Simulation summary

DFT (r2SCAN) run on HfTiMnNi (P4mm) finished: volume = 14.4 A^3/atom
TM run on ordered YSc0.5In0.5N2 (Cmmm), (001) biaxial strain, ε = +2.4% finished: volume = 13.9 A^3/atom
PET-MAD-S 1.6 (machine-learned potential) run on wurtzite CdSe (P63mc), at 0.5 GPa finished: volume = 28.5 A^3/atom [experimental value: CdSe (P63mc) at ambient pressure: volume = 28.05 Å³/atom (diffraction)]
DFT (r2SCAN) run on Ti3Si (I4/mmm) finished: volume = 15.6 A^3/atom
SevenNet-0 (machine-learned potential) run on K2Ag2ThS4 (C2/m), +0.8% [100] uniaxial strain finished: volume = 25.9 A^3/atom
PET-MAD-S 1.6 (machine-learned potential) run on Ta5NbN6 (Imm2) finished: volume = 11.4 A^3/atom
MS0 run on Zr2VC3 (I4/mmm) finished: volume = 11.8 A^3/atom
DFT (r2SCAN) run on La2CoNi5Cu4 (Cmmm) finished: volume = 14.6 A^3/atom
hybrid DFT (HSE06) run on MgZn4Se2Te3 (R3m), -1% uniaxial strain along [1-100] finished: volume = 27.3 A^3/atom
AM05 run on NiGe (P2_13) finished: volume = 12.6 A^3/atom [experimental value: NiGe (Pnma): volume = 13.40 Å³/atom (diffraction)]
DFT (r2SCAN) run on AuMg4 (I4/mmm) finished: volume = 20.2 A^3/atom
GAM run on PbTe (P63/mmc), +0.8% uniaxial strain along [11-20] finished: volume = 39.4 A^3/atom [experimental value: unstrained PbTe (Fm-3m): volume = 33.73 Å³/atom (diffraction)]
MS2 run on Ag3Ga (Pm-3m) finished: volume = 16.4 A^3/atom
DFT (LDA) run on Si3As4 (Fd-3m) finished: volume = 19.3 A^3/atom
r2SCANh run on TlInBi2S4 (R-3m), 1/1 SL finished: volume = 26.8 A^3/atom
GFN1-xTB (tight binding) run on 2H-WSe2 (P63/mmc), +1.5% biaxial strain in the (0001) plane finished: volume = 19.3 A^3/atom [experimental value: unstrained WSe2 (P63/mmc): volume = 20.15 Å³/atom (diffraction)]
MACE-MPA-0+D3(BJ) (machine-learned potential) run on Cu3AgCl4 (I-42m), (001) biaxial strain, ε = +1.6% finished: volume = 20.6 A^3/atom
PET-OMat-S (machine-learned potential) run on In4GaAsBi4 (Imm2) finished: volume = 36.8 A^3/atom
DFT (r2SCAN) run on Ti3Co2Cu (P4/mmm) finished: volume = 13.7 A^3/atom
rVV10 run on H2Cd2O3 (P-3m1) finished: volume = 11.5 A^3/atom
DFT-PBEsol run on ordered ZnS0.5Te0.5 (P3m1), (11-20) biaxial strain, ε = +1.2% finished: volume = 23.8 A^3/atom
hybrid DFT (HSE06) run on ordered In0.5Ga0.5P0.25As0.75 (P3m1) finished: volume = 25.0 A^3/atom
DFT (r2SCAN) run on PtCu3 (Pm-3m) finished: volume = 12.5 A^3/atom
PET-OMat-S (machine-learned potential) run on Hf2NbAu (P4/mmm) finished: volume = 19.8 A^3/atom
hybrid DFT (HSE06) run on PdNiSi2 (Pmc2_1) finished: volume = 13.2 A^3/atom
hybrid DFT (HSE06) run on LaTi2Pd2 (Fmmm) finished: volume = 20.7 A^3/atom
MACE-MPA-0 (machine-learned potential) run on MnIr (Cmmm) (remark: not the ground state) finished: volume = 13.8 A^3/atom [experimental value: MnIr (P4/mmm): volume = 13.53 Å³/atom (diffraction)]
OFR2 run on Ga2AlBSb4 (P3m1), (0001) biaxial strain, ε = +2% finished: volume = 26.7 A^3/atom
DFT (r2SCAN) run on ordered Sc0.5Ga0.25Al0.25N (P4mm) finished: volume = 10.2 A^3/atom
SevenNet-0 (machine-learned potential) run on CaCuGe (P6_3/mmc) (remark: doubtful: it relaxed to a cell whose proportions differ from the given one's by over 8%) finished: volume = 21.1 A^3/atom [experimental value: CaCuGe (Pna21): volume = 19.46 Å³/atom (diffraction)]
hybrid DFT (HSE06) run on ordered InAs0.8Sb0.2 (I-4) finished: volume = 29.7 A^3/atom
hybrid DFT (HSE06) run on Co2As2O7 (C2/m), at 15 GPa finished: volume = 10.7 A^3/atom [experimental value: Co2As2O7 (P-1) at ambient pressure: volume = 11.81 Å³/atom (295 K, diffraction)]